Q: What does r2SCAN give for AuPd2CuSn2 [P3m1] (+0.5% uniaxial strain along [1-100])?
A: The density of states within about 0.2 eV of the Fermi level is 0.299 states/eV per atom, the energy relative to the unstrained cell is -0.127 meV/atom and the uniaxial stress, positive in tension is -0.719 GPa.

Q: What does r2SCAN give for Sb2Ga2P3As [P3m1]?
A: The density of states within about 0.2 eV of the Fermi level is 0.350 states/eV per atom.

Q: What does LAK give for Ru2BiKO6 [No. 123]?
A: The density of states within about 0.2 eV of the Fermi level is 0.462 states/eV per atom.

Q: What does HSE06 give for CaLaGaSn [Amm2]?
A: The density of states within about 0.2 eV of the Fermi level is 0.369 states/eV per atom, the mean Fermi velocity is 4.007 10⁵ m/s, the shear modulus (Hill average) is 32.32 GPa, the Young's modulus (Hill average) is 79.80 GPa, the Poisson's ratio (Hill average) is 0.234 and the longitudinal speed of sound in a polycrystal is 4.246 km/s.

Q: What does vdW-DF2 give for IrGe [Pnma] (+5.4% shear strain between [100] and [001])?
A: The density of states within about 0.2 eV of the Fermi level is 0.497 states/eV per atom, the energy relative to the unstrained cell is 8.766 meV/atom and the shear stress is 2.920 GPa.

Q: What does LDA give for Sn2NbS6 [No. 12] (-1.5% uniaxial strain along [001])?
A: The density of states within about 0.2 eV of the Fermi level is 0.231 states/eV per atom.

Q: What does HISS give for Al3Pd2U [No. 191] (remark: not the ground state)?
A: The density of states within about 0.2 eV of the Fermi level is 0.307 states/eV per atom, the spin polarisation near the Fermi level is -17.24 % and the largest spin moment on one atom is 2.587 μB.
In the lab, it shows an ordered moment of 0.85 μB (hexagonal, for U).

Q: What does SCAN+rVV10 give for In3AuTi4 [No. 123]?
A: The density of states within about 0.2 eV of the Fermi level is 0.784 states/eV per atom.

Q: What does PBEsol give for CaBaN4 [No. 5] (+4.5% shear strain between [001] and [010])?
A: The density of states within about 0.2 eV of the Fermi level is 0.433 states/eV per atom, the energy relative to the unstrained cell is 3.587 meV/atom and the shear stress is 1.663 GPa.

Task: estimate the PBEsol result for Cr2Y2C3 [No. 12].
Answer: density of states within about 0.2 eV of the Fermi level 0.651 states/eV per atom, shear modulus (Hill average) 71.07 GPa, Young's modulus (Hill average) 186.9 GPa, Poisson's ratio (Hill average) 0.315, longitudinal speed of sound in a polycrystal 6.751 km/s and transverse speed of sound in a polycrystal 3.510 km/s

Task: estimate the GAM result for Co2NiGe2 [No. 127].
Answer: density of states within about 0.2 eV of the Fermi level 0.774 states/eV per atom

Q: What does r2SCAN give for Pd2La3 [No. 139] (remark: doubtful: it relaxed to a cell whose proportions differ from the given one's by over 8%)?
A: The density of states within about 0.2 eV of the Fermi level is 1.174 states/eV per atom.

Task: estimate the PBEsol result for V2NbSi [No. 40] (+0.5% biaxial strain in the (100) plane).
Answer: density of states within about 0.2 eV of the Fermi level 1.410 states/eV per atom, energy relative to the unstrained cell 1.126 meV/atom and mean in-plane stress, positive in tension 1.744 GPa

Q: What does TPSS give for Ta2LaGe2 [No. 139]?
A: The density of states within about 0.2 eV of the Fermi level is 0.333 states/eV per atom.

Task: estimate the PBEsol result for Pt5Sc [No. 191].
Answer: density of states within about 0.2 eV of the Fermi level 0.767 states/eV per atom

Q: What does vdW-DF3-opt2 give for InCuPdHf [No. 216]?
A: The density of states within about 0.2 eV of the Fermi level is 0.385 states/eV per atom and the mean Fermi velocity is 5.328 10⁵ m/s.

Q: What does HSE12s give for Ni4CoMn2 [No. 44]?
A: The density of states within about 0.2 eV of the Fermi level is 0.273 states/eV per atom, the spin polarisation near the Fermi level is -32.95 % and the largest spin moment on one atom is 4.000 μB.

Q: What does SCAN give for PtSi4 [Ccce] (at 7.5 GPa)?
A: The density of states within about 0.2 eV of the Fermi level is 0.096 states/eV per atom.

Q: What does rev-vdW-DF2 give for NiPt2Zr [No. 139]?
A: The density of states within about 0.2 eV of the Fermi level is 0.541 states/eV per atom and the mean Fermi velocity is 3.575 10⁵ m/s.

Task: estimate the SOGGA11 result for ZnZrMg [No. 129] (+1.5% shear strain between [100] and [001]).
Answer: density of states within about 0.2 eV of the Fermi level 0.613 states/eV per atom, energy relative to the unstrained cell 0.724 meV/atom and shear stress 0.735 GPa

Task: estimate the r2SCAN result for Mo3Zr [No. 71].
Answer: density of states within about 0.2 eV of the Fermi level 0.598 states/eV per atom and mean Fermi velocity 5.974 10⁵ m/s

Task: estimate the PBEsol result for OsK2Br6 [No. 225].
Answer: density of states within about 0.2 eV of the Fermi level 0.528 states/eV per atom, spin polarisation near the Fermi level -95.89 % and largest spin moment on one atom 1.285 μB

Q: What does OFR2 give for H2V2O5 [No. 12]?
A: The density of states within about 0.2 eV of the Fermi level is 0.231 states/eV per atom, the spin polarisation near the Fermi level is 100 % and the largest spin moment on one atom is 1.032 μB.

Q: What does HSE06 give for Nb7V [No. 123]?
A: The density of states within about 0.2 eV of the Fermi level is 1.242 states/eV per atom.

Q: What does r2SCAN give for Mo3Cu [Pm-3n] (on the lattice of Mo3Pt)?
A: The density of states within about 0.2 eV of the Fermi level is 0.793 states/eV per atom.

Task: estimate the AM05 result for stumpflite (PtSb).
Answer: density of states within about 0.2 eV of the Fermi level 0.450 states/eV per atom and mean Fermi velocity 7.687 10⁵ m/s

Q: What does HSEsol give for CSn4 [I41/amd] (remark: doubtful)?
A: The density of states within about 0.2 eV of the Fermi level is 0.149 states/eV per atom.

Task: estimate the PBEsol result for TiV2C2 [R-3m].
Answer: density of states within about 0.2 eV of the Fermi level 0.358 states/eV per atom

Task: estimate the PBEsol result for ZnBiSbO [No. 129] (on the lattice of YZnSbO).
Answer: density of states within about 0.2 eV of the Fermi level 0.160 states/eV per atom

Q: What does PBEsol give for Rh4CuAl5 [P4/mmm] (-1.2% biaxial strain in the (001) plane) (remark: doubtful)?
A: The density of states within about 0.2 eV of the Fermi level is 0.229 states/eV per atom.

Task: estimate the r2SCAN result for CuCa3N2O [No. 123].
Answer: density of states within about 0.2 eV of the Fermi level 0.541 states/eV per atom

Q: What does AM05 give for Ni2PtMo6 [No. 164]?
A: The density of states within about 0.2 eV of the Fermi level is 1.076 states/eV per atom.